Calculated properties

C4 Ti1 V4 (I4/m, No. 87) by r²SCAN => density of states within about 0.2 eV of the Fermi level 0.552 states/eV per atom
Ni4 Pd1 Sc1 (F$\bar{4}$3m, No. 216) by HSE => volume 12.6 Å³ per atom
Si1 Zn2 (Fm$\bar{3}$m, No. 225) by r²SCAN (remark: doubtful) => density of states within about 0.4 eV of the Fermi level 0.226 states/eV per atom
MgAl2O4 spinel (Fd-3m), +2.4% uniaxial strain along [111] by r²SCAN+D3(BJ) (remark: without LO-TO splitting) => top optical phonon 766 cm⁻¹ [experimental value: unstrained MgAl2O4 (cubic spinel, Fd-3m): highest zone-centre phonon = 768 cm⁻¹ (single crystal, confocal Raman)]
C1 N1 P2 V4 (P$\bar{3}$m1, No. 164) by PET-OMat-S (machine-learned potential) => lowest optical phonon at the zone centre (negative if imaginary) 133.3 cm⁻¹
Ta2PtAl3 (R-3m) by EAM (force field) (remark: doubtful: it relaxed to a cell whose proportions differ from the given one's by over 8%) => bulk modulus 133 GPa
Al1 As5 Ga1 In3 (Cm, No. 8) by r²SCAN => mean electron mass 0.04 electron masses
As1 Sc1 Sr1 (P4/nmm, No. 129) by HSE => lowest optical phonon at the zone centre (negative if imaginary) 72.44 cm⁻¹